DFT-PBEsol run on orthorhombic ordered Hf0.75Ti0.25C (space group #47) finished: lattice constant a = 3.210 Å, lattice constant b = 4.542 Å, lattice constant c = 6.413 Å, density = 11.21 g/cm³, mean distance to the nearest neighbour = 2.248 Å, shortest distance from C to its first shell of neighbours = 2.230 Å
DFT-PBEsol run on tetragonal BaCrSb2 (space group #139), -1.6% uniaxial strain along [001] finished: lattice constant a = 4.348 Å, lattice constant c = 24.24 Å, density = 6.273 g/cm³, mean distance to the nearest neighbour = 2.987 Å, shortest distance from Sb to its first shell of neighbours = 2.692 Å, longest distance from Sb to its first shell of neighbours = 3.075 Å
DFT-r2SCAN run on cubic Pb2FeTaO6 (lead iron tantalate) (space group #225), +2% uniaxial strain along [111] (remark: not the ground state) finished: lattice constant a = 8.025 Å, density = 9.607 g/cm³, mean distance to the nearest neighbour = 2.157 Å, shortest distance from Ta to its first shell of neighbours = 1.988 Å, longest distance from Ta to its first shell of neighbours = 1.988 Å, mean transverse strain = -0.566 %
DFT-PBE run on Cu2PBr (space group R3m) finished: lattice constant a = 3.642 Å, lattice constant c = 21.08 Å, density = 4.896 g/cm³, mean distance to the nearest neighbour = 2.281 Å
DFT-PBEsol run on monoclinic Ge11Si (space group #8), -0.5% biaxial strain in the (010) plane finished: lattice constant a = 17.30 Å, lattice constant b = 4.023 Å, lattice constant c = 7.984 Å, density = 5.079 g/cm³, mean distance to the nearest neighbour = 2.434 Å, shortest distance from Si to its first shell of neighbours = 2.405 Å
PBE+U run on cubic NaTl2NiF6 (space group #225) finished: lattice constant a = 8.408 Å
DFT (LDA) run on monoclinic RuFeTe4 (space group #10), -1% uniaxial strain along [010] finished: lattice constant a = 5.221 Å, lattice constant b = 3.856 Å, lattice constant c = 6.241 Å, density = 8.819 g/cm³, mean distance to the nearest neighbour = 2.521 Å, shortest distance from Fe to its first shell of neighbours = 2.497 Å
DFT-PBEsol run on orthorhombic Ge2SiC (space group #25) finished: lattice constant a = 3.535 Å, lattice constant b = 3.606 Å, lattice constant c = 15.60 Å, density = 4.644 g/cm³, mean distance to the nearest neighbour = 2.157 Å, shortest distance from Si to its first shell of neighbours = 2.304 Å
DFT-PBE run on tetragonal Ba4Ca3Mg13Ni4 (space group #83) finished: lattice constant a = 11.81 Å, lattice constant c = 4.883 Å
DFT-PBEsol run on GeSi5 (space group C2/m) finished: lattice constant a = 6.678 Å, lattice constant b = 11.57 Å, lattice constant c = 6.374 Å, density = 2.873 g/cm³, mean distance to the nearest neighbour = 2.357 Å, β of the conventional cell = 90.02 °
DFT-PBE run on monoclinic SnSi2O6 (space group #5), -1.6% biaxial strain in the (001) plane finished: lattice constant a = 9.206 Å, lattice constant b = 4.881 Å, lattice constant c = 5.803 Å, density = 3.450 g/cm³, mean distance to the nearest neighbour = 1.676 Å, shortest distance from O to its first shell of neighbours = 1.637 Å
PBE+U run on rhombohedral Rb4Fe3HgF12 (space group #166) finished: lattice constant a = 6.295 Å, lattice constant c = 30.75 Å
DFT-r2SCAN run on HfNbTi2Si4 (space group Pmmm), at 2 GPa finished: lattice constant a = 3.629 Å, lattice constant b = 4.481 Å, lattice constant c = 7.547 Å, density = 6.488 g/cm³, mean distance to the nearest neighbour = 2.591 Å, shortest distance from Nb to its first shell of neighbours = 2.664 Å
DFT (LDA) run on MgZnSe2 (space group P63mc) finished: lattice constant a = 4.042 Å, lattice constant c = 13.29 Å, density = 4.373 g/cm³, mean distance to the nearest neighbour = 2.448 Å, shortest distance from Mg to its first shell of neighbours = 2.503 Å, longest distance from Mg to its first shell of neighbours = 2.554 Å
DFT-PBEsol run on rhombohedral KLaNBr (space group #160), +0.8% biaxial strain in the (11-20) plane finished: lattice constant a = 3.910 Å, lattice constant c = 22.73 Å, density = 4.533 g/cm³, mean distance to the nearest neighbour = 2.768 Å, shortest distance from La to its first shell of neighbours = 2.397 Å, longest distance from La to its first shell of neighbours = 2.410 Å
r2SCAN+D3(BJ) run on monoclinic ordered Hf0.5Zr0.25Ti0.25S0.5Se1.5 (space group #8), -0.75% biaxial strain in the (100) plane finished: lattice constant a = 25.25 Å, lattice constant b = 3.649 Å, lattice constant c = 6.316 Å, density = 6.092 g/cm³, mean distance to the nearest neighbour = 2.576 Å, shortest distance from Hf to its first shell of neighbours = 2.527 Å
DFT-PBE run on antiperovskite Sc3AlC (space group #221) finished: lattice constant a = 4.505 Å, density = 3.159 g/cm³, mean distance to the nearest neighbour = 2.439 Å [measured: a = 4.48 Å (powder)]
PBE+U run on RbK7Mn2O6 (space group C2/m) finished: lattice constant a = 12.37 Å, lattice constant b = 5.009 Å, lattice constant c = 12.06 Å, β of the conventional cell = 93.40 °
PBE+U run on Cu2FeF6 (space group P42/mnm) finished: lattice constant a = 4.788 Å, lattice constant c = 9.664 Å
PBE+D3(BJ) run on AlVAs2I2 (space group Cm), -4.5% uniaxial strain along [010] finished: lattice constant a = 14.88 Å, lattice constant b = 3.526 Å, lattice constant c = 6.035 Å, density = 5.359 g/cm³, mean distance to the nearest neighbour = 2.561 Å, shortest distance from As to its first shell of neighbours = 2.437 Å
DFT-PBEsol run on orthorhombic Rb2PbO3 (space group #63) finished: lattice constant a = 10.78 Å, lattice constant b = 7.471 Å, lattice constant c = 6.027 Å, density = 5.830 g/cm³, mean distance to the nearest neighbour = 2.318 Å, shortest distance from Pb to its first shell of neighbours = 2.031 Å [measured: Rb2PbO3 (Pnma): density = 5.84 g/cm³ (single crystal, X-ray density, X-ray diffraction)]
DFT-r2SCAN run on tetragonal ordered Hf0.25Zr0.5Ti0.25O2 (space group #82) finished: lattice constant a = 5.028 Å, lattice constant c = 10.44 Å, density = 6.758 g/cm³, mean distance to the nearest neighbour = 1.973 Å, shortest distance from O to its first shell of neighbours = 1.856 Å, longest distance from O to its first shell of neighbours = 2.216 Å
PBE+U run on orthorhombic NaScVO4 (space group #26) finished: lattice constant a = 3.095 Å, lattice constant b = 10.88 Å, lattice constant c = 9.311 Å
DFT-PBEsol run on orthorhombic ordered Mg0.6Zn0.4O (space group #71) finished: lattice constant a = 3.002 Å, lattice constant b = 4.234 Å, lattice constant c = 14.96 Å, density = 4.956 g/cm³, mean distance to the nearest neighbour = 2.103 Å